Computed values

At the an estimate of Ce³⁺'s light (PBEsol ΔSCF and a learned potential's force constants, scaled to measurement) level, Al₆Sr₄O₁₂Te sodalite shows an estimated energy of Ce³⁺'s 5d-4f emission of 3.71 eV.